Calculated properties

## Cd3Zn3S4Se2 in No. 156
DFT (PBEsol) results
electron band mass: 0.12 m₀

## HfPtSi in No. 216
DFT-LDA results
E_f: -1.04 eV per atom

## Sn4AsSbBr2 in No. 10, constrained to the Pb4AsSbBr2 lattice
DFT (r2SCAN) results
remark: doubtful: differences from other cells or methods may come from unequal k-meshes, smearings or other settings; without LO-TO splitting
maximum zone-center phonon frequency (no LO-TO splitting): 133 cm^-1

## MgIn2ZrN4 in No. 121
DFT (PBEsol) results
static relative permittivity: 11.9

## AgAuSrSnCl6 in No. 146
r2SCAN+D3(BJ) results
E_f: -1.32 eV per atom

## Sb3As in No. 166
DFT (r2SCAN) results
ρ: 6.083 g/cm3
mean nearest-neighbor separation: 2.713 Å
lattice constant a: 8.371 Å
mean distance between the arsenic site and the 3 closest atoms: 2.713 Å

## Ag4Cu in Fmmm
EAM (force field) results
cell volume per atom: 16.2 Å³ per atom

## CrCo3 in Pm-3m
rVV10 results
lowest optical phonon frequency at Γ (imaginary shown as negative): 182.8 cm^-1

## SrPtCuZn in No. 160
hybrid DFT (HSE06) results
calculated band gap Eg: 0.00 eV

## VWS2Te2 in P3m1
vdW-DF2 results
cell volume per atom: 24.5 Å³ per atom

## V2AlC in No. 166
PET-OMAD-S (machine-learned potential) results
cell volume per atom: 11.8 Å³ per atom

## TiP-type ZrAs in P63/mmc, at 5 GPa
optPBE-vdW results
cell volume per atom: 20.1 Å³ per atom
measured: ZrAs (P63/mmc) at ambient pressure: volume = 20.16 Å³/atom (diffraction)

## ScGaSe2Te in No. 44
DFT (PBEsol) results
ρ: 5.247 g/cm3
mean nearest-neighbor separation: 2.647 Å
mean Sc–neighbor distance (6 nearest neighbors): 2.737 Å
mean Ga–neighbor distance (6 nearest neighbors): 2.687 Å

## GaAl2NP2 in No. 44, at p = 1.5 GPa
PET-OMAD-S+D3(BJ) (machine-learned potential) results
lattice thermal conductivity at 300 K, averaged over x, y and z: 29.96 W/mK
average lattice thermal conductivity of the isotopically pure crystal at 300 K: 30.57 W/mK

## FePd3 in No. 166
DFT (r2SCAN) results
N(E) within ~0.4 eV of EF: 0.707 states/eV per atom
spin polarisation near the Fermi level: -46.66 %
maximum spin magnetic moment on a single atom: 3.585 Bohr magnetons
measured: FePd3 (ordered AuCu3 type, Pm-3m): ordered moment = 2.73 μB (for Fe)

## CsLiGeF6 in No. 149
WC results
cell volume per atom: 17.1 Å³ per atom

## InAlP2 in No. 122, biaxially strained by -3% in the (001) plane
hybrid DFT (HSE06) results
cell volume per atom: 22.2 Å³ per atom

## MgCdHg4Te6 in P3m1
DFT-LDA results
cell volume per atom: 33.8 Å³ per atom

## LaRu2SiAs in No. 107
PET-OMAD-S (machine-learned potential) results
cell volume per atom: 17.8 Å³ per atom

## B2PAs in No. 122, biaxially strained by -0.8% in the (100) plane
hybrid DFT (HSE06) results
calculated direct gap Eg,dir: 1.974 eV

## L12 MnPt3, +2% equibiaxial strain in (111), other strain components zero
PBEsol+DMFT results
maximum long-time d-shell magnetic moment in the paramagnetic phase: 4.036 Bohr magnetons
largest instantaneous d-shell magnetic moment: 4.132 Bohr magnetons

## ZrGe5Ta2C2 in No. 139
DFT (PBEsol) results
E_f: 0.73 eV per atom

## TaW3Mo4 in Pmmm, +1.5% biaxial strain in the (100) plane
rev-vdW-DF2 results
N(E) within ~0.2 eV of EF: 0.554 states/eV per atom

## Au3Cu in No. 221, biaxially strained by -1% in the (110) plane
DFT (PBEsol) results
cell volume per atom: 15.6 Å³ per atom
measured: unstrained Au3Cu (Pm-3m): volume = 17.07 Å³/atom (diffraction)